Simulation summary

PBEsol run on gallium oxide (Ga2O3) in Cmcm, in the unit cell of Al2O3 finished: hole effective mass (harmonic mean over directions) = 1.461 m_e
PBEsol run on Ca3OSi in Imma, -2% strain applied along the [100] axis finished: cell volume per atom = 20 A^3/atom; vs experiment: unstrained Ca3OSi (Pnma): volume 20.98 Å³/atom (diffraction)
r²SCAN run on Au2Co3Mn2NNi in Fmm2, -0.75% (001) biaxial strain finished: net spin moment = 1.4 Bohr magnetons per atom
PBEsol+DMFT run on IrLaMnP2 in F222 finished: largest long-lived d-shell local moment in the paramagnetic state = 0.358 μ_B, largest instantaneous d-electron local moment = 1.893 μ_B, quasi-particle mass in units of the bare band mass = 1.220
PET-OMat-S (machine-learned potential) run on FePd5 in R32 finished: cell volume per atom = 15 A^3/atom
AM05 run on Ag4SnSr in F-43m finished: calculated E_gap = 0.0 eV
AM05 run on AgAl2Ni in Fm-3m finished: mean density of states in a window of roughly ±0.2 eV centred on E_F = 0.230 states/eV per atom, average Fermi velocity = 10.80 10⁵ m/s
r²SCAN run on CaFeOTe in P2_1/m, +2% (001) biaxial strain finished: longest Ca bond length in the first coordination shell = 2.353 angstrom, (001) out-of-plane strain = -0.544 %
SevenNet-0 (machine-learned potential) run on K2Se4SnZn in I-42m finished: E_form = -0.9 eV/atom
LDA run on hydrogen bromide (HBr) in Fm-3m finished: calculated E_gap = 0.0 eV
r²SCAN run on Ag5ClSe2 in C2/m, +0.8% (001) biaxial strain finished: cell volume per atom = 22 A^3/atom
r²SCAN run on magnesium hexafluorostannate (MgSnF6) in R-3 finished: bulk modulus K = 24 GPa
MS2 run on Al3GaO4 in C2, +2% biaxial strain in the (001) plane (remark: doubtful) finished: effective mass of electrons = 0.92 m_e
HSE06 run on SSeSnZn in P3m1, +1% (0001) biaxial strain finished: calculated E_gap = 1.4 eV
N12 run on Al2In2Sb5Sc in R3m finished: calculated E_g^dir = 0.250 eV
r²SCAN-L run on tungsten diarsenide (WAs2) in Cmc2_1, -1.5% strain applied along the [001] axis finished: mean density of states in a window of roughly ±0.2 eV centred on E_F = 0.202 states/eV per atom
EV93 run on Fe8MnPdPt2 in Amm2, applied [001]–[010] shear of +2.25% (remark: not the ground state) finished: electron spin polarization in an energy window around E_F = -57.53 %, maximum site-projected spin moment = 3.569 μ_B
PBEsol+DMFT run on VMnFeGa in P42/mmc finished: largest long-lived d-shell local moment in the paramagnetic state = 0.810 μ_B, largest instantaneous d-electron local moment = 2.086 μ_B, quasi-particle mass in units of the bare band mass = 1.770
r²SCAN run on B2In2PSb3 in P-4m2 finished: C33 = 125.3 GPa, C44 = 46.27 GPa, ν_H = 0.265, Vickers hardness (empirical model) = 6.034 GPa, longitudinal sound speed in the polycrystalline material = 4.702 km s⁻¹, polycrystalline shear wave velocity = 2.659 km s⁻¹
PBEsol run on AlCoMnPt in F-43m, -1% (110) biaxial strain finished: mass density = 10.94 g cm⁻³, average nearest-neighbor distance = 2.531 angstrom, d_min(Al–first shell) = 2.529 angstrom, longest Al bond length in the first coordination shell = 2.569 angstrom, (110) out-of-plane strain = 0.774 %
HSE06 run on FePt3Zn2 in P4/mmm finished: net spin moment = 0.7 Bohr magnetons per atom
HSE06 run on ε-bismuth oxide finished: photon energy at which the absorption coefficient reaches 10 μm⁻¹ = 4.127 eV, R(589 nm) = 15.84 %, refractive index at 589 nm = 2.322, extinction coefficient at 589 nm = 0.000, refractive index at 193 nm = 2.463, extinction coefficient at 193 nm = 1.532; vs experiment: Bi2O3 (P21/c): refractive index 2.45 (at 589 nm)
GFN1-xTB (tight binding) run on CdPd7 in Fm-3m, -2.4% (110) biaxial strain finished: cell volume per atom = 16 A^3/atom
Stillinger-Weber (force field) run on ordered Cd0.125Zn0.875S0.875Se0.125 in P3m1 finished: C44 = 24.15 GPa, ν_H = 0.347, longitudinal sound speed in the polycrystalline material = 5.185 km s⁻¹, polycrystalline shear wave velocity = 2.508 km s⁻¹, Θ_D (elastic) = 305.6 K